First-principles data

rhombohedral B13C2 | RPBE | DOS within ~0.4 eV of E_F: 0.209 states/eV per atom
Pb5Ge7 (space group C2, no. 5), fixed Sn5Ge7 cell | PBEsol | DOS within ~0.4 eV of E_F: 0.479 states/eV per atom
Co5CuSn6 (space group P-3m1) | LDA | DOS within ~0.4 eV of E_F: 0.810 states/eV per atom
ordered Ti0.5Zr0.5Mo2N3 (space group P3m1, no. 156) | LDA | DOS within ~0.4 eV of E_F: 0.410 states/eV per atom
Cu2Sb-type Mn2Sb, +3% [001] uniaxial strain | PBE | DOS within ~0.4 eV of E_F: 0.831 states/eV per atom | maximum site-projected spin moment: 3.215 μ_B | stress along the uniaxial loading direction (positive for tension): 2.979 GPa; vs measured: unstrained Mn2Sb (Cu2Sb type, P4/nmm): ordered moment 2.13 μB (for Mn, site M(I))
NbZrCrN3 (space group I4mm, no. 107) | optB88-vdW | DOS within ~0.4 eV of E_F: 0.417 states/eV per atom | maximum site-projected spin moment: 2.431 μ_B
ZrVSe4 (space group Pc, no. 7), under biaxial strain of +1.6% in the (001) plane | PW91 | DOS within ~0.4 eV of E_F: 0.376 states/eV per atom | spin polarization near E_F: 72.70 % | maximum site-projected spin moment: 1.264 μ_B
Pb3Si4Ge7 (space group Cm, no. 8), fixed Sn3Si4Ge7 cell | PBE | DOS within ~0.4 eV of E_F: 0.109 states/eV per atom
Hf3W3C5 (space group Cm, no. 8) | LDA | DOS within ~0.4 eV of E_F: 0.361 states/eV per atom
ZrTaTi6Si8 (space group Pmm2, no. 25), under 12 GPa pressure | r²SCAN | DOS within ~0.4 eV of E_F: 0.503 states/eV per atom
L11 CoPt (space group R-3m), spins ferromagnetic | PBEsol | DOS within ~0.4 eV of E_F: 1.123 states/eV per atom | spin polarization near E_F: -61.27 % | maximum site-projected spin moment: 1.848 μ_B; vs measured: CoPt (P4/mmm): ordered moment 1.7 μB (for Co, on a powder)
Al3B5Sb8 (space group P3m1, no. 156) | r2SCAN+D3(BJ) | DOS within ~0.4 eV of E_F: 0.345 states/eV per atom
NbW2Mo3C6 (space group P3m1, no. 156), +1.5% [11-20] uniaxial strain | r²SCAN | DOS within ~0.4 eV of E_F: 0.271 states/eV per atom | strain energy E_s: 3.420 meV/atom | stress along the uniaxial loading direction (positive for tension): 7.081 GPa
TiVSi4 (space group P2/c, no. 13), ε = +2% along [100], all other strain components zero | r²SCAN | DOS within ~0.4 eV of E_F: 0.372 states/eV per atom | strain energy E_s: 4.750 meV/atom | stress along the uniaxial loading direction (positive for tension): 5.674 GPa
LuRe6Sn6 (space group P6/mmm, no. 191) | PBEsol | DOS within ~0.4 eV of E_F: 0.804 states/eV per atom
Si7C (space group C2/m, no. 12), (001) plane strained biaxially by +2.25%, remaining dimensions unchanged | PBEsol | DOS within ~0.4 eV of E_F: 0.098 states/eV per atom | strain energy E_s: 13.26 meV/atom | average of the two in-plane principal stresses (tension taken as positive): 5.247 GPa